Simulation summary

When cubic perovskite SrGeO₃ is calculated with r²SCAN, the volume per atom is 11.0 Å^3/atom. When SrGeO3 (C2/c) is measured, the volume is 15.91 Å³/atom (293 K, diffraction).
When Cu₇Ag (001) (Pmmm) is calculated with r²SCAN, the E_ad (intact H₂O, r2SCAN) is -0.50 eV.